r2SCAN+rVV10 gives TaS2 (P63/mmc) a mean atomic volume of 21.3 Å³ per atom. As measured, TaS2 (P63/mmc) has a volume of 19.18 Å³/atom (diffraction).